First-principles data

* rhombohedral antimony, (11$\bar{2}$0) surface plane, film thickness 13.1 Å: GGA-PBE mean distance to the nearest neighbour 2.883 Å, distance between the film's outermost nuclei 10.72 Å, shortest distance between two atoms 2.854 Å
* CoRuGeSi (space group #99), (110) surface plane, film thickness 6.6 Å: GGA-PBEsol work function 4.80 eV
* SnSi$_{2}$CGe$_{2}$ (space group #156): PET-MAD-S 1.6 (machine-learned potential) volume 19.4 Å³/atom
* tantalum tetratelluride (space group #124), (100) surface plane, film thickness 19.9 Å: GGA-PBEsol work function 4.70 eV
* NbW$_{3}$S$_{4}$Se$_{4}$ (space group #156), neutral vacant tungsten site (VW) (site 2 of 3), 36 atoms per supercell, pure elements as reference: LDA (remark: doubtful: it includes the strain energy of another functional's geometry) formation energy 5.54 eV
* Mo$_{2}$S$_{3}$Se (space group #6), isolated sheet, 1L: r2SCAN+D3(BJ) calculated band gap 1.73 eV; vs experimental value: Mo2S3Se (alloy, P63/mmc): optical gap = 1.79 eV (1 layer, photoluminescence)
* TiPt3SSe7 (space group Pm), neutral Se vacancy (site 5 of 7), 24-atom cell: PBE+D3(BJ) density of states within about 0.4 eV of the Fermi level 0.329 states/eV per atom
* Ge$_{2}$AsP (space group #8): PET-OMAD-S+D3(BJ) (machine-learned potential) shear modulus (Hill average) 34.65 GPa, Young's modulus (Hill average) 84.95 GPa, Poisson's ratio (Hill average) 0.226
* SiSn (space group #51), (001) surface plane, 18.1 Å layer with hydrogen surface passivation: GGA-PBE electron affinity 3.99 eV
* HfZr$_{3}$O$_{8}$ (space group #115), yttrium incorporated on the zirconium sublattice (YZr) (site 2 of 2), site fraction 1/12: GGA-PBEsol substitution energy 2.28 eV
* YNbO4 (space group P2/c): MACE-MPA-0+D3(BJ) (machine-learned potential) (remark: without LO-TO splitting) highest zone-center phonon frequency 765 cm-1; vs experimental value: YNbO4 (M fergusonite (monoclinic), C2/c): highest zone-centre phonon = 832 cm⁻¹ (Raman-active modes only, Raman spectroscopy)
* CdMnTe2 (space group P-3m1): GGA-PBE lowest optical phonon at the zone centre (negative if imaginary) 59.73 cm⁻¹